DFT results

[DFT (r2SCAN)] tetragonal CsTlClI (110) surface (P4mm, No. 99), 6.8 Å film (remark: doubtful: it includes the strain energy of another functional's geometry): surface energy = 0.08 J/m²
[DFT (r2SCAN)] tetragonal PdIn2 (010) surface (I4/mmm, No. 139), 9.1 Å film: mean distance to the nearest neighbour = 2.819 Å, distance between the film's outermost nuclei = 7.517 Å, shortest distance between two atoms = 2.728 Å
[r2SCAN+D3(BJ)] hexagonal ordered GaSe0.5S0.5 (P6_3mc, No. 186), nanosheet, 1 layer: mean distance to the nearest neighbour = 2.393 Å, height between the outermost atoms = 4.669 Å, lattice constant a = 3.664 Å
[PBE+D3(BJ)] Zn2SSe (P3m1), (11-20) surface, 3.9 Å film: ionization potential = 6.26 eV
[MACE-MPA-0 (machine-learned potential)] monoclinic ordered Sn0.25Ge0.75O2 (C2, No. 5): volume = 17.3 Å³ per atom
[DFT-LDA] sillimanite (Al2SiO5) (Pnma, No. 62), neutral Al monovacancy (V_Al) (4-fold site), 32-atom cell: computed widest gap near the Fermi level = 4.601 eV, computed gap between filled and empty levels = 0.000 eV [experiment: undoped Al2SiO5 (Pnma): band gap = 9.1 eV (single crystal, XPS valence edge plus core-level electron energy loss onset)]
[DFT (PBEsol)] rhombohedral LiCuHBr (11-20) surface (R3m, No. 160), 3.8 Å film (remark: doubtful: it includes the strain energy of another functional's geometry): surface energy = 0.16 J/m²
[SevenNet-l3i5 (machine-learned potential)] orthorhombic TaVN2 (Imm2, No. 44): energy of formation = -1.08 eV per atom
[DFT (PBEsol)] CoPtNi2Si4 (P21/m): lattice constant a = 7.749 Å, lattice constant b = 3.351 Å, lattice constant c = 7.774 Å, β of the conventional cell = 95.72 °
[DFT (PBEsol)] rhombohedral In4Te3 (10-11) surface (R-3m, No. 166), 7.4 Å film: mean distance to the nearest neighbour = 2.973 Å, distance between the film's outermost nuclei = 7.003 Å, shortest distance between two atoms = 2.875 Å
[PET-MAD-S 1.6 (machine-learned potential)] YB4 (P4/mbm), (100) surface, 3.5 Å film: surface energy = 2.18 J/m²
[DFT (PBE)] AlBP2 (P3m1): lattice constant a = 3.519 Å, lattice constant c = 6.015 Å, density = 2.568 g/cm³, mean distance to the nearest neighbour = 2.093 Å, mean distance from P to its nearest neighbour = 2.056 Å
[DFT (r2SCAN)] orthorhombic PbCd4Se5 (Imm2, No. 44) (remark: doubtful: it includes the strain energy of another functional's geometry): energy of formation = -0.66 eV per atom
[DFT (PBE)] trigonal GaBNSb (P3m1, No. 156), neutral N interstitial (N_i), 36-atom cell, from the pure elements (remark: doubtful: it includes the strain energy of another functional's geometry): defect formation energy = 0.98 eV
[DFT (PBEsol)] Sr2TiNbO6 (I4/m): lattice constant a = 5.578 Å, lattice constant c = 7.940 Å, density = 5.540 g/cm³, mean distance to the nearest neighbour = 2.112 Å, mean distance from Sr to its 12 nearest neighbours = 2.797 Å
[PET-OMat-S (machine-learned potential)] orthorhombic CoNiCu (100) surface (Imm2, No. 44), 6.1 Å film: surface energy = 2.19 J/m²
[DFT (PBE)] trigonal Zr3Mn8Al (P3m1, No. 156): energy of formation = -0.23 eV per atom
[PBE+D3] orthorhombic Ga2AlAs3 (010) surface (Imm2, No. 44), 12.2 Å film: ionization potential = 5.08 eV
[DFT (PBEsol)] MgSiO3 (C2/m), neutral F interstitial, 30-atom cell (remark: doubtful): net spin moment of the cell = 0.500 μB, largest spin moment on one atom = 0.175 μB
[HSE06+D3(BJ)-ATM] monoclinic InGa3Al2N6 (Cm, No. 8): computed widest gap near the Fermi level = 3.062 eV, computed gap between filled and empty levels = 3.062 eV
[hybrid DFT (HSE06)] c-Si (110) surface, 13.6 Å film, hydrogen-capped: computed band gap = 1.59 eV [experiment: bulk Si (diamond structure, Fd-3m): band gap = 1.12 eV]
[PET-MAD-S 1.6 (machine-learned potential)] Na3Sb (Immm): volume = 25.7 Å³ per atom [experiment: Na3Sb (P63/mmc): volume = 29.48 Å³/atom (diffraction)]
[DFT (PBEsol)] orthorhombic Zn2Al3 (010) surface (Immm, No. 71), 14.2 Å film: computed band gap = 0.00 eV
[HSE06@PBE] monoclinic Cd5ZnSe3Te3 (Cm, No. 8): computed widest gap near the Fermi level = 1.144 eV, computed gap between filled and empty levels = 1.144 eV